At the r2SCAN meta-GGA level, Au3Ni4In2 [C2/m, monoclinic] (biaxially strained by +2% in the (001) plane, cell otherwise fixed) shows an average DOS within approximately ±0.2 eV of the Fermi level of 0.554 states/eV per atom, a strain energy of 12.76 meV atom⁻¹ and a half-trace of the in-plane stress tensor (compression negative) of 6.457 GPa.
At the SCAN level, CsHgInF6 [P312, trigonal] (remark: doubtful: it includes the strain energy of another functional's geometry) shows an E_f of -2.43 eV per atom.
According to r2SCAN meta-GGA, LaPdAuSn2 [P4/nmm, tetragonal] (uniaxially strained by +1.5% along [110]) has an average strain perpendicular to the loading direction of -0.520 %.
At the HSE06 hybrid DFT level, YOs2GeP [I4mm, tetragonal] shows an E_f of -0.77 eV per atom.
At the rVV10 level, ZrMo4Se10 [P-3m1, trigonal] shows a mean atomic volume of 21.9 Å³/atom.
According to M11-L, ZrIr2Si3 [I4/mmm, tetragonal] has an average DOS within approximately ±0.4 eV of the Fermi level of 0.416 states/eV per atom.
At the HSE06 hybrid DFT level, Zn5CdB2P2O14 [P1, triclinic] shows a theoretical Eg^dir of 5.055 eV and a directionally averaged hole effective mass (harmonic mean) of 1.980 m0.
According to MACE-MPA-0 (machine-learned potential), In7P3As3Sb [Imm2, orthorhombic] (remark: without LO-TO splitting) has a maximum zone-center phonon frequency (no LO-TO splitting) of 302 1/cm.
At the EAM (force field) level, Mo2Co5NiAl4 [I4/mmm] (remark: doubtful: it relaxed to a cell whose proportions differ from the given one's by over 8%; without LO-TO splitting) shows a maximum zone-center phonon frequency (no LO-TO splitting) of 306 1/cm.
At the PET-MAD-S 1.6 (machine-learned potential) level, BeHgGe2N4 [C222, orthorhombic] shows an E_f of 0.65 eV per atom.
According to DFT (PBEsol), Nb6FeBi2 [P-62m, hexagonal] has an average DOS within approximately ±0.2 eV of the Fermi level of 0.780 states/eV per atom.
At the r2SCAN meta-GGA level, SrAg4Ge3 [P4/mmm, tetragonal] (in the unit cell of SrZn4Ge3) shows an average DOS within approximately ±0.2 eV of the Fermi level of 0.340 states/eV per atom.
According to vdW-DF-cx, litharge (PbO) (shear strain of +6.75% between the [100] and [001] directions) has a strain energy of 4.998 meV atom⁻¹ and a shear stress component of 1.177 GPa.
According to HSE06 hybrid DFT, Rh5NiCu4 [P3m1, trigonal] has a mean atomic volume of 12.8 Å³/atom.
According to optB88-vdW, Sr2GeS3 [C2/c] has a theoretical band gap Eg of 2.46 eV.
Experimentally, unstrained GdVO4 (I41/amd) has a volume of 13.63 Å³/atom (diffraction). At the r2SCAN meta-GGA level, GdVO4 [I41/amd] (-2.4% uniaxial strain along [001]) shows a mean atomic volume of 13.6 Å³/atom.